Calculated properties

compound; symmetry; measured; functional; cell volume per atom [Å^3/atom]
Mg1 Ni1 O2; P4/mmm; -; r2SCAN+U; 9.2
MgB12C2; Imma; -; r2SCAN; 7.2
K3CuO2F2; Cmcm; -; r2SCAN+rVV10; 17.1
Hf2 N1 Ti1; Immm; -; r2SCAN; 16.2
KU2S6; R32; -; r2SCAN; 29.1
CsV3O8; P21/m; -; r2SCAN+U; 14.7
Y4AsSe3; P4/mmm; -; r2SCAN; 24.1
BaAs2O6; P-31m; -; r2SCAN; 13.6
Mn2 N3 O1 Ta1 Zn1; Cm; -; HSE06; 13.0
Fe5 Ge5 Li3 Ta3 W2; C2; -; r2SCAN+rVV10; 13.1
Hg3 O6 S2; P-1; -; rev-vdW-DF2; 17.4
Ba1 La1 N3 Nb2 O3; Pmc21; -; r2SCANh; 13.7
BeAl2SiAs4; I-4; -; r2SCAN; 20.8
hexagonal InGaO3; P63/mmc; volume 11.42 Å³/atom (diffraction); r2SCAN; 11.5
Ga1 In1 Se2; P-6m2; -; r2SCAN+rVV10; 27.0
indium sesquiselenide (In2Se3); P63mc; In2Se3 (R-3m): volume 27.85 Å³/atom (diffraction); optB86b-vdW; 25.6
Bi1 Cu1 Se4 Sn2; R3m; -; r2SCAN; 26.0
Br6 Cl8 Sr1 W6; R-3; -; r2SCAN; 31.4
Na2W2O7; Cmc21; Na2W2O7 (Cmce): volume 14.36 Å³/atom (diffraction); r2SCAN; 12.6
ZnBe2O3; Imm2; -; HSE06; 8.2
Cs1 Ho2 Te3; P-6m2; -; r2SCAN; 35.6
Be2 Co1 Ni1; P4/mmm; -; r2SCAN+rVV10; 8.5
As1 Pd5 Sc1; P4/mmm; -; r2SCAN; 16.0
Ag3 Cd3 Ga11 Te20; P1; -; r2SCAN+rVV10; 31.2
LaTe3S; P4/nmm; -; r2SCAN+rVV10; 29.9
Y3Ga4Se; R-3m; -; r2SCAN; 21.6
AlGe8P; Imm2; -; B3LYP; 23.5
Al1 Li1 O4 Ti1; P212121; -; r2SCANh; 9.6
Ga1 Ni1 Ta1; Cmcm; -; r2SCAN; 13.8
ScPtBi; F-43m; -; r2SCAN; 22.8
S4 Sc3; I4/mmm; -; r2SCAN+rVV10; 19.5
stannite-type Cu2ZnGeTe4; -; -; r2SCAN+rVV10; 26.8